DFT-r2SCAN gives Ta₈Cd (No. 139) an average DOS within approximately ±0.2 eV of the Fermi level of 0.827 states/eV per atom.
DFT-HSE06 predicts that ScHfAl (No. 129) has an average DOS within approximately ±0.2 eV of the Fermi level of 0.678 states/eV per atom, an elastic stiffness c11 of 79.74 GPa, an elastic stiffness c12 of 91.57 GPa, an elastic stiffness c13 of 48.33 GPa, an elastic stiffness c33 of 164.0 GPa and an elastic stiffness c44 of 16.63 GPa.
DFT-r2SCAN gives Ga₃AsN₂ (No. 36) a highest zone-center phonon frequency of the computed cell of 606.1 cm^-1 and an E_mix (ref. GaN and GaAs, both P63mc) of 181.3 meV per atom.
SevenNet-l3i5 (machine-learned potential) predicts that HfSe (No. 187) has a mean atomic volume of 19.6 Å³ per atom.
PET-OMat-S (machine-learned potential) gives Mg₂InSbO₆ (No. 146) a mean atomic volume of 11.6 Å³ per atom.
DFT-PBEsol predicts that TaRuCoAl (No. 99) has an a of 3.069 Å, a lattice parameter c of 5.791 Å, a mass density of 11.20 g cm⁻³ and an average distance from each atom to its closest neighbor of 2.587 Å.
DFT (LDA) predicts that Sc₂ZnC (No. 194) (remark: doubtful: it includes the strain energy of another functional's geometry) has a formation energy per atom of -0.35 eV/atom.
DFT-r2SCAN predicts that Zr₃C₂N (No. 139) has an elastic stiffness c33 of 507.4 GPa, an elastic stiffness c44 of 176.5 GPa, a Poisson's ratio (Voigt–Reuss–Hill average) of 0.198, a speed of sound (longitudinal, polycrystalline) of 8.495 km/s, a polycrystalline shear wave velocity of 5.216 km/s and a Debye temperature from elastic wave velocities of 733.6 K.
DFT-r2SCAN predicts that TaW₂MoAs₄ (No. 25) has a mean atomic volume of 16.4 Å³ per atom.
DD-r2SCANH gives rock-salt BaO a computed Eg of 4.17 eV. In experiments on BaO (Fm-3m), the band gap is 4.0 eV (rocksalt).
DD-r2SCANH predicts that BaSrBi₂S₅ (No. 8) (shear strain of +1.2% between the [100] and [010] directions) has a computed smallest direct gap of 2.255 eV.
optB88-vdW predicts that Sr3YO (Pm-3m) has a formation energy per atom of -0.94 eV/atom.
DFT-PBEsol gives Hg₂Zn₃S₂Te₃ (No. 160) (-0.5% (101̄0) biaxial strain) (remark: without LO-TO splitting) a highest Γ-point phonon frequency of 315 cm^-1.
DFT-PBEsol predicts that Mg₂ScZn₆ (No. 191) has an elastic stiffness c33 of 98.32 GPa, an elastic stiffness c44 of 27.75 GPa, a Poisson's ratio (Voigt–Reuss–Hill average) of 0.287, a speed of sound (longitudinal, polycrystalline) of 4.689 km/s, a polycrystalline shear wave velocity of 2.564 km/s and a Debye temperature from elastic wave velocities of 335.0 K.
SevenNet-l3i5 (machine-learned potential) gives NbRuRhAl (No. 119) (in the NbRuNiAl lattice) a lowest optical phonon frequency at Γ (imaginary shown as negative) of 128.3 cm^-1.
DFT-r2SCAN predicts that CdSiP₂ (No. 122) (+1.5% axial strain along [100] at fixed cross-section) has a lowest optical phonon frequency at Γ (imaginary shown as negative) of 70.21 cm^-1.
DFT-r2SCAN gives MgCd4S3Te2 (R3m) a hole effective mass (harmonic mean over directions) of 0.359 m₀.
DFT-r2SCAN gives Sn4MgSe2Te3 (R3m) (on the lattice of Pb4MgSe2Te3) a lowest optical phonon frequency at Γ (imaginary shown as negative) of 17.80 cm^-1.
DFT-r2SCAN gives K2SnSe3 (P-1) a computed smallest direct gap of 2.151 eV.
DFT (LDA) gives Na₆Al₂As₃P (No. 8) a mean atomic volume of 22.4 Å³ per atom.
DFT-PBEsol gives LaWN₃ (No. 11) a Debye temperature from elastic wave velocities of 320.6 K.
DFT-HSE06 predicts that C54 TiGe2 (Fddd) (-1% biaxial strain in the (100) plane) (remark: without LO-TO splitting) has a highest Γ-point phonon frequency of 339 cm^-1.
SevenNet-l3i5 (machine-learned potential) predicts that Ba₂Cd₃Ag (No. 166) has an elastic stiffness c44 of 10.62 GPa, a Poisson's ratio (Voigt–Reuss–Hill average) of 0.362, a speed of sound (longitudinal, polycrystalline) of 2.345 km/s, a polycrystalline shear wave velocity of 1.090 km/s and a Debye temperature from elastic wave velocities of 116.9 K.
DFT-r2SCAN gives CsLaS₂ (No. 160) a static dielectric constant of 12.2.
PET-MAD-S 1.6 (machine-learned potential) predicts that Mg₄Te₃S (No. 215) has a formation energy per atom of -1.20 eV/atom.
rev-vdW-DF2 gives GeGaAsS (P3m1) a formation energy per atom of -0.35 eV/atom.
DFT-HSE06 predicts that Mg₂V₂O₇ (No. 2) (-2% (010) biaxial strain) has a computed Eg of 4.29 eV.
N12-SX predicts that InAlS₃ (No. 155) has a computed Eg of 2.64 eV.
DFT (LDA) gives Mg2LaSi2 (P4/mmm) a mean atomic volume of 20.6 Å³ per atom.
DFT (LDA) predicts that TiMnRhGe (F-43m) has a lowest optical phonon frequency at Γ (imaginary shown as negative) of 222.2 cm^-1.
DFT-r2SCAN predicts that Y6AlGaSe4 (C2/m) has an average DOS within approximately ±0.4 eV of the Fermi level of 0.243 states/eV per atom.
MS-B86bl predicts that PdSn₂ (No. 225) has a mean atomic volume of 22.5 Å³ per atom. Experiment gives PdSn2 (I41/acd) a volume of 21.37 Å³/atom (diffraction).